DFT results

* Pd4ZrHf2Ge2Si2 in No. 71, in the unit cell of Hf2ZrNi4Ge2Si2: r²SCAN+rVV10 near-Fermi-level density of states (DOS, window half-width ≈ 0.4 eV) 0.232 states/eV per atom
* ordered Cs0.5K0.5GeAs in No. 156: PBEsol E_onset (α = 10 μm⁻¹) 1.532 eV, reflectance (589 nm) 36.93 %, refractive index at a wavelength of 589 nm 3.772, imaginary part of the refractive index at 589 nm 1.071, refractive index at a wavelength of 193 nm 1.080, imaginary part of the refractive index at 193 nm 1.930
* V2SnBaO8 in No. 164: r2SCAN average volume per atom 16 A^3/atom
* Cu5Ti in No. 216, uniaxial strain ∥ [110]: +1%: HSE06 calculated bandgap 0.0 eV
* Pd3Ti in No. 59, under biaxial strain of -1.5% in the (001) plane: r2SCAN average volume per atom 15 A^3/atom; vs expt.: unstrained Pd3Ti (Pm-3m): volume = 13.94 Å³/atom (diffraction)
* MoZrVS6 in P3m1: r²SCAN+rVV10 net magnetization 0.1 μB per atom
* Ag6CdGa in P4/mmm: r²SCAN+SOC near-Fermi-level density of states (DOS, window half-width ≈ 0.2 eV) 0.292 states/eV per atom
* ordered W0.25Mo0.75Se2 in No. 187, under biaxial strain of -1% in the (0001) plane: HSE06+D3 cell parameter a 3.231 Å, c lattice constant 26.31 Å, mass per unit volume 7.705 g/cc, nearest-neighbor distance averaged over all atoms 2.502 Å, minimum distance from Mo to its nearest neighbors 2.500 Å, longest Mo bond length in the first coordination shell 2.500 Å
* Co2Ru2NbTi in No. 44: LDA near-Fermi-level density of states (DOS, window half-width ≈ 0.2 eV) 1.238 states/eV per atom
* Pb2CoWO6 in Fm-3m: r2SCAN heat of formation -1.7 eV atom⁻¹
* Cu5Ta in No. 12: HSE06 heat of formation 0.1 eV atom⁻¹
* BeSiN2 in Pca21: r2SCAN total energy with respect to the Pna21-ordered phase 110.8 meV/atom